DFT results

HfCrC2 (space group R-3m)
functional: LDA
remark: doubtful
average volume per atom: 9.9 Å3/atom

BaMgTe2O7 (space group Ama2)
functional: PBE
average volume per atom: 14.7 Å3/atom
lab value: volume 14.04 Å³/atom (296 K, diffraction)

TaNbN2 (space group Imm2)
functional: PBE
average volume per atom: 10.9 Å3/atom

InAs, -1.2% biaxial strain in the (111) plane
functional: CHGNet 0.3.0 (machine-learned potential)
average volume per atom: 29.4 Å3/atom
lab value: unstrained InAs (F-43m): volume 27.79 Å³/atom (diffraction)